DFT results

BaSe3 (P-421m), temperature: 600, bands: hse06, carriers: electrons, doping: 19; r2SCAN's bands fitted to HSE06's (with spin-orbit coupling); band gap of the bands used, in HSE06 with spin-orbit coupling: 1.85 eV
Be<sub>5</sub>Al<sub>6</sub>O<sub>14</sub> (P2<sub>1</sub>, monoclinic); r2SCAN; formation energy: -3.09 eV/atom
CaLaY<sub>2</sub>Te<sub>4</sub> (P4/mmm, tetragonal); r2SCAN+rVV10; width of the hyperbolic range of photon energy: 0.00 eV; chroma C*: 26; lightness L*: 39; redness a*: 21; yellowness b*: -15; least plasma energy over polarisations: 4.71 eV
Ba2AgAsTe (No. 194), temperature: 300, bands: hse06, carriers: holes, doping: 19; strained cells' levels (r2SCAN, without spin-orbit coupling); holes' deformation potential: 2.7 eV
YAG (yttrium aluminium garnet) (Ia-3d, cubic); HSE06; calculated band gap: 6.26 eV; vs measured: optical gap = 6.9 eV (295 K, host exciton peak)
Sc<sub>2</sub>SiBSe (P-6m2, hexagonal); r2SCAN; bulk modulus: 120 GPa
V2O2ClF (I4/m); r2SCAN+U (remark: the magnetic order is undecided); net magnetic moment: 0.67 μB/atom
AgMn<sub>4</sub>O<sub>8</sub> (Cm, monoclinic); r2SCAN; density: 5.56 g/cm³; energy above competing phases: 13 meV/atom; cohesive energy: 4.80 eV/atom
SnMoO<sub>4</sub> (P2<sub>1</sub>/c, monoclinic); r2SCAN; net magnetic moment: 0.00 μB/atom
lithium hydride (LiH) (P6<sub>3</sub>/mmc, hexagonal); a symmetry test for piezoelectricity; largest coupling of a longitudinal thickness vibration: 0.0 %; largest longitudinal piezoelectric strain coefficient: 0.0 pC/N; size of the longitudinal piezoelectric coefficient d along c: 0.0 pC/N; largest longitudinal piezoelectric stress coefficient: 0.00 C/m²; largest transverse coefficient e31,f of a clamped film: 0.00 C/m²; largest longitudinal piezoelectric voltage coefficient: 0.0 mV m/N
PON (P41); r2SCAN; lattice thermal conductivity along a at 300 K by the Boltzmann equation in r2SCAN: 11.67 W/(m K); lattice thermal conductivity along b at 300 K by the Boltzmann equation in r2SCAN: 11.67 W/(m K); lattice thermal conductivity along c at 300 K by the Boltzmann equation in r2SCAN: 16.36 W/(m K); free path beyond which half of the heat is carried at 300 K by the Boltzmann equation in r2SCAN: 15.7 nm; mean lattice thermal conductivity with one isotope of each element at 300 K by the Boltzmann equation in r2SCAN: 13.27 W/(m K); share of the heat-carrying phonons' scattering that is by four-phonon collisions at 300 K by the Boltzmann equation in r2SCAN: 22.0 %
Cu<sub>3</sub>AlTe<sub>4</sub> (Pmn2<sub>1</sub>, orthorhombic); r2SCAN; shear modulus: 15 GPa; Young's modulus: 42 GPa
LiGaGe<sub>2</sub>Si<sub>5</sub>As<sub>2</sub> (P3m1, trigonal), (11-20) slab; r2SCAN+rVV10; surface energy: 1.35 J/m2
Li<sub>2</sub>BeSi<sub>5</sub> (P2<sub>1</sub>2<sub>1</sub>2<sub>1</sub>, orthorhombic); HSE06; calculated least direct gap: 0.78 eV
ordered Cd<sub>0.5</sub>Zn<sub>0.5</sub>O (I-42d, tetragonal); HSE06; volume: 13.9 Å³/atom
TiWO4 (Cmmm); r2SCAN+U; net magnetic moment: 0.00 μB/atom
CsMgZnBiSe (C222<sub>1</sub>, orthorhombic); r2SCAN; net magnetic moment: 0.00 μB/atom
PdSn<sub>4</sub> (Ccce, orthorhombic), spin-orbit: if heavy; Eliashberg theory (on r2SCAN's linear response, with PBEsol's spin-orbit correction); coherence length without defects in r2SCAN, with any correction for spin-orbit coupling: 914 nm; product of λ and the phonons' mean square energy: 57 meV²
monoclinic wolframite-type CuWO4 (P2/c); r2SCAN+U with the gap of HSE06, with independent particles; film's extinction coefficient k at 365 nm: 0.07; film's refractive index n at 365 nm: 2.71
CsSnBi (Imm2, orthorhombic), temperature: 300, mass of: Cs, mass: 23.0; Boltzmann equation in r2SCAN, with Cs's mass set to 23; share of the lattice thermal conductivity that is tunnelling between modes at 300 K by the Boltzmann equation in r2SCAN, with one element's mass changed: 15.38 %; share of the heat-carrying phonons' scattering that is by four-phonon collisions at 300 K by the Boltzmann equation in r2SCAN, with one element's mass changed: 20.8 %; free path beyond which half of the heat is carried at 300 K by the Boltzmann equation in r2SCAN, with one element's mass changed: 16.2 nm; lattice thermal conductivity along a at 300 K by the Boltzmann equation in r2SCAN, with one element's mass changed: 0.37 W/(m K); lattice thermal conductivity along b at 300 K by the Boltzmann equation in r2SCAN, with one element's mass changed: 0.36 W/(m K); lattice thermal conductivity along c at 300 K by the Boltzmann equation in r2SCAN, with one element's mass changed: 0.35 W/(m K)
Pb3NiNb3SbO13 (Cc); r2SCAN; density: 7.22 g/cm³; cohesive energy: 5.56 eV/atom
YHfN<sub>2</sub> (Fd-3m, cubic); r2SCAN; contrast of the reflectance between polarisations at 633 nm: 0 points; mean ε2 of the transitions between bands from 800 to 2500 nm: 6.0; mean absorption of a small sphere in water from 700 to 1350 nm: 2.6 μm² per μm³; mean absorption of a small sphere in water from 400 to 700 nm: 46.5 μm² per μm³
MnFe<sub>3</sub>Ge<sub>6</sub> (P-4c2, tetragonal); r2SCAN; density: 7.59 g/cm³; energy above competing phases: 174 meV/atom; cohesive energy: 3.94 eV/atom; states at Fermi level: 0.48 per eV per atom
AlRh<sub>3</sub>Ir<sub>8</sub>V<sub>12</sub>O<sub>48</sub> (C2/m, monoclinic); r2SCAN+U; shear modulus: 54 GPa; Young's modulus: 140 GPa